formula, symmetry, lab value, method, remark, enthalpy of formation [eV/atom]
Sr2HfTiO6, Pmm2, -, DFT-PBE, doubtful: it includes the strain energy of another functional's geometry, -3.32
KW3O9, "P6mm, hexagonal", -, DFT (LDA), doubtful: it includes the strain energy of another functional's geometry, -2.59
MnFePt, I4mm, -, DFT-PBE, -, -0.08
Pd3Zn3SnGe, "Pm, monoclinic", -, DFT-PBE, doubtful: it includes the strain energy of another functional's geometry, -0.29
Sc5GaN6, C2/m, -, DFT-PBEsol, -, -1.74
Sr2TiGeO6, "Fm-3m, cubic", -, DFT (LDA), doubtful: it includes the strain energy of another functional's geometry, -3.20
PbZrO3, "Amm2, orthorhombic", -, DFT (r2SCAN), doubtful: it includes the strain energy of another functional's geometry, -2.72
BaCaHf2O6, "P4/mmm, tetragonal", -, revPBE, doubtful: it includes the strain energy of another functional's geometry, -3.24
GaAlP2, P3m1, -, DFT (r2SCAN), doubtful: it includes the strain energy of another functional's geometry, -0.62
LiSr3SbO6, "R-3c, rhombohedral", -, DFT-PBE, -, -2.37
Pb2TiRuO6, Fm-3m, -, DFT-PBE, -, -1.61
SnHfO4, "P-42_1m, tetragonal", -, DFT (r2SCAN), -, -2.79
CdSn5Se6, "Cmm2, orthorhombic", -, rev-vdW-DF2, -, -0.33
In3Au2CuSn6, "P-3m1, trigonal", -, revPBE, -, 0.02
MgHgPBr, R3m, -, DFT-PBEsol, -, -0.45
CoAu2InP7, P21/m, -, DFT-PBE, -, -0.10
RbFeTa2O7, "Pmc2_1, orthorhombic", -, PBE+U, -, -2.77
Y6ZnGaC2, "Fm-3m, cubic", -, PET-MAD-S 1.6 (machine-learned potential), -, -0.51
Hf4Ti2CN5, "P-3m1, trigonal", -, DFT-PBEsol, -, -1.68
ordered Cs0.5Na0.5Cl, "R-3m, rhombohedral", -, PET-OMAD-S (machine-learned potential), -, -1.87
ordered MnS0.5Se0.5, "P-6m2, hexagonal", -, SevenNet-l3i5 (machine-learned potential), doubtful: it relaxed to a cell whose proportions differ from the given one's by over 8%, -0.43
ZrTe2, P-3m1, "formation enthalpy -294.1 kJ/mol (powder, 298.15 K, fluorine combustion calorimetry)", DFT-PBE, doubtful: it includes the strain energy of another functional's geometry, -0.88
LuNbO4, "P-4m2, tetragonal", -, DFT-PBEsol, -, -3.02
FePt, R-3m, FePt (P4/mmm): formation enthalpy -46 kJ/mol (high-temperature direct synthesis calorimetry), DFT-PBE, -, -0.11
Th3In5, "Cmcm, orthorhombic", -, DFT-PBEsol, -, -0.39
WPtS2Se2, "C2/m, monoclinic", -, rVV10, -, -0.28
HfSiN2O, "Cc, monoclinic", -, rev-vdW-DF2, doubtful: it includes the strain energy of another functional's geometry, -1.95
HfPdGe, P4/nmm, -, PET-MAD-S 1.6 (machine-learned potential), -, -0.32
ZrHfO4, Cmmm, -, DFT-PBEsol, -, -3.56
sphalerite-type CdSe, -, "CdSe (α, P63mc): formation enthalpy -139 kJ/mol (298.15 K, from vapour pressure at 813-1013 K, Knudsen effusion)", MS2, doubtful: it includes the strain energy of another functional's geometry, -0.58
TlAlPAs, "Cc, monoclinic", -, DFT-PBEsol, -, -0.15
Li4In2GaAs, R-3m, -, MACE-MPA-0 (machine-learned potential), -, -0.32